{"formula": "PtS2", "sg": "P-3m1, trigonal", "case": "uniaxial [1-100] strain of +1.6%", "xc": "PET-MAD-S 1.6+D3(BJ) (machine-learned potential)", "remark": "doubtful: it relaxed to a cell whose proportions differ from the given one's by over 8%; without LO-TO splitting", "highest zone-center phonon [cm⁻¹]": 349, "experiment": "PtS2 (P-3m1): highest zone-centre phonon = 343 cm⁻¹ (film, Raman)"}
{"formula": "hexagonal WC", "case": "fixed WN cell", "xc": "DFT-PBEsol", "calculated band gap [eV]": 0.00, "experiment": "unstrained WC (P-6m2): band gap = 0 eV (a metal, no gap)"}
{"formula": "MgZn3O4", "sg": "R3m", "case": "-1.5% biaxial strain in the (10-10) plane, other dimensions held", "xc": "DFT-PBE", "mean distance to the nearest neighbour [Å]": 1.977, "shortest distance from Mg to its first shell of neighbours [Å]": 1.965, "longest distance from Mg to its first shell of neighbours [Å]": 1.969}
{"formula": "Zr3Si3N8", "sg": "R3", "case": "+1.6% uniaxial strain along [0001]", "xc": "DFT-PBE", "energy relative to the unstrained cell [meV/atom]": 2.773, "uniaxial stress, positive in tension [GPa]": 4.710}
{"formula": "In2GaAlP4", "sg": "Pm, monoclinic", "xc": "DFT-PBE", "formation energy [eV per atom]": -0.36}
{"formula": "RbLiNb2O6", "sg": "R32, rhombohedral", "case": "fixed KLiNb2O6 cell", "xc": "DFT-PBEsol", "mean distance to the nearest neighbour [Å]": 2.072, "mean distance from the Rb site to its 12 nearest neighbours [Å]": 2.780}
{"formula": "ScB2N3", "sg": "C2/m, monoclinic", "xc": "DFT (LDA)", "remark": "doubtful: it includes the strain energy of another functional's geometry", "formation energy [eV per atom]": -1.49}
{"formula": "Co2Pd", "sg": "P-3m1, trigonal", "case": "+1.5% biaxial (0001) strain at constant perpendicular cell length", "xc": "MACE-MPA-0 (machine-learned potential)", "energy relative to the unstrained cell [meV/atom]": 7.414, "mean in-plane stress, positive in tension [GPa]": 5.974}